trigonal ordered PbCdS0.5Se1.5 [P3m1] by PET-OMAD-S (machine-learned potential) (remark: without LO-TO splitting) => highest optical phonon frequency at Γ 224 cm^-1
tetragonal Mn3PtN [P-4m2] by DFT (PBEsol) => cell parameter a 3.851 Å, unit-cell edge length c 3.813 Å, density ρ 10.98 g/cm3, nearest-neighbor distance averaged over all atoms 2.061 Å
rhombohedral FeInF6 [R-3m] by r2SCAN meta-GGA (remark: not the ground state) => E_form -2.3 eV per atom
Rh6CoPt [Cmmm] by DFT (PBEsol) => E_form 0.0 eV per atom
monoclinic PdPtCu2O4 [P2/m] by DFT (PBEsol) => DOS near EF (about ±0.2 eV) 0.750 states/eV per atom
PdO2F2 [P-1] by rev-vdW-DF2 => hole effective mass mh* harmonically averaged over directions 3.575 m₀
rhombohedral MoNi3Ag4 [R3m] by EAM (force field) => lowest optical phonon frequency at Γ (imaginary shown as negative) 33.61 cm^-1
tetragonal CoRuCuAl2 [P4mm], strained +5.4% in shear between [001] and [100] by HSE06 hybrid DFT => theoretical E_gap 0.0 eV
tetragonal magnesium scandium selenide [P-42m] by PET-OMat-S (machine-learned potential) (remark: without LO-TO splitting) => highest optical phonon frequency at Γ 286 cm^-1
ilmenite-type ZnSiO3 [R-3], +3.6% uniaxial strain along [0001] by HSE06 hybrid DFT (remark: doubtful) => hole effective mass mh* harmonically averaged over directions 1.640 m₀
tetragonal CaTaN2 [I41/amd] by r2SCAN meta-GGA => DOS near EF (about ±0.2 eV) 0.308 states/eV per atom
trigonal Cr2Mn4Al3 [P-3m1] by DFT (PBEsol) => density ρ 6.497 g/cm3, nearest-neighbor distance averaged over all atoms 2.332 Å, cell parameter a 4.045 Å, unit-cell edge length c 7.299 Å, mean Cr-site bond distance (CN = 14) 2.630 Å
tetragonal EuMg2Ag4 [I4/mmm] by r2SCAN meta-GGA => optical reflectivity at a wavelength of 589 nm 74.21 %, real refractive index (589 nm) 1.276, optical extinction coefficient at a wavelength of 589 nm 3.822, real refractive index (193 nm) 0.852, optical extinction coefficient at a wavelength of 193 nm 1.386
tetragonal YSc2SnC [P4/mmm] by MACE-MPA-0 (machine-learned potential) => average volume per atom 20 Å3/atom
orthorhombic CuGe2As3 [Imm2] by r2SCAN meta-GGA => E_form -0.1 eV per atom
monoclinic CsMg2I5 [C2] by GAM (remark: without LO-TO splitting) => highest optical phonon frequency at Γ 275 cm^-1
cubic LiTiIrSn [F-43m], lattice fixed to that of LiHfIrSn by DD-PBE0 => theoretical direct gap Eg,dir 1.691 eV
La2Au3Al4Ge [P-4m2] by PET-OMat-S (machine-learned potential) => average volume per atom 21 Å3/atom
rhombohedral V2InN [R3m] by SG4 => average volume per atom 13 Å3/atom
Hg2SO4 [P2/c], -1.6% uniaxial strain along [010] by r2SCAN+D3(BJ) => cell parameter a 6.347 Å, b 4.324 Å, unit-cell edge length c 8.431 Å, density ρ 7.143 g/cm3, nearest-neighbor distance averaged over all atoms 1.688 Å, min. S–1NN distance 1.457 Å; vs experimental value: Hg2SO4 (P2/c): a = 6.28, b = 4.427, c = 8.367 Å (X-ray diffraction, on the paper's own axes)
Sr2NdRuO6 [Fm-3m] by DFT (PBEsol) (remark: doubtful) => E_form -2.5 eV per atom
orthorhombic Fe2NiPtGe8 [Immm] by DFT (PBEsol) => density ρ 7.486 g/cm3, nearest-neighbor distance averaged over all atoms 2.304 Å, cell parameter a 6.331 Å, b 8.132 Å, unit-cell edge length c 8.156 Å, mean Pt-site bond distance (CN = 6) 2.447 Å
monoclinic GeSi8C [Cm] by DFT (PBEsol) => cell parameter a 19.34 Å, b 3.685 Å, unit-cell edge length c 5.218 Å, density ρ 2.869 g/cm3, nearest-neighbor distance averaged over all atoms 2.179 Å, β angle of the conventional unit cell 105.6 deg
tetragonal Mn2IrCo2PtAl2 [P-4m2] by DFT (PBEsol) => magnetic moment 1.1 μ_B/atom